DFT results

Compound, Space group, System, Functional, V/N [Å³/atom], expt.
Au₂CdGeS₃Se, Cm, -, optPBE-vdW, 25, -
Mg₂Cd₃S₄Te, R3m, -, MACE-MPA-0 (machine-learned potential), 27, -
LaMgZn₂Al₂, P3̄m1, -, PBEsol+D3(BJ), 19, -
stannite copper cadmium germanium selenide, -, -, HSE, 23, -
Cd₂Mg₂SeS₃, C2, -, r²SCAN, 25, -
cadmium metasilicate, R3̄, -, r2SCAN+rVV10, 10, "CdSiO3 (P21/c): volume 12.62 Å³/atom (293 K, diffraction)"
ScCu4Al, F-43m, -, WC, 13, -
CaGaTaO₅, C2/c, -, MACE-MPA-0 (machine-learned potential), 14, -
CsRbLa2O4, P-6m2, -, GGA-PBEsol, 20, -
SrCaAl2Si2O8F2, C2, -, SevenNet-0+D3(BJ) (machine-learned potential), 11, -
magnesium metastannate, P2₁/m, uniaxial strain ε = -1.6% along [010], GGA-PBEsol, 13, -
hafnium titanate, Pmn2₁, -, r²SCAN, 9, -
In4GaP5, I-4, -3% uniaxial strain along [100], r²SCAN, 24, -
Ba₃SrCa₂F₆, C2/m, -, GGA-PBEsol, 26, -
TiTa2Nb2, C2/m, -, HSE, 18, -
FrRbAg2Te2, C2/m, -, PET-MAD-S 1.6 (machine-learned potential), 37, -
YHfInAl, P4mm, -, DFT-LDA, 21, -
ZnHfO₃, R3c, -, PBEsol+U, 12, -
Cd₃Zn₂Se₂Te₃, R3m, -1.5% (0001) biaxial strain, HSE, 30, -
AgIn2AsS2, I-4m2, at 2 GPa, DFT-LDA, 24, -
Ga₄Al₃NP₆, R3m, -, r²SCAN, 19, -
Ga₂AlAs₃, I4̄m2, 1 GPa, GGA-PBEsol, 22, -
Cs₃RbAu₂P₂, Pm, -1.5% (001) biaxial strain, optB88-vdW, 33, -
BeHg3S2Se2, Fmm2, -1% biaxial strain in the (001) plane, r²SCAN, 24, -
CaCo₂Si₂N, I4/mmm, -, MS-PBEl, 14, -
Tl₃ClBr₂, P3̄m1, -, MACE-MPA-0 (machine-learned potential), 37, -
Pb₄S₂SeTe, P4mm, -, GGA-PBEsol, 29, -
Cd₄SSe₂Te, R3m, -2% (101̄0) biaxial strain, MACE-MPA-0 (machine-learned potential), 30, -
Ag5Ge, C2/m, -, GGA-PBEsol, 17, -
Y₂ScInN₄, Cmmm, -1.2% (001) biaxial strain, r²SCAN, 13, -
Tl₂ICl, Amm2, +1% (001) biaxial strain, DFT-LDA, 32, -
CaScSe₂, R3̄m, -, r2SCAN+SOC, 23, -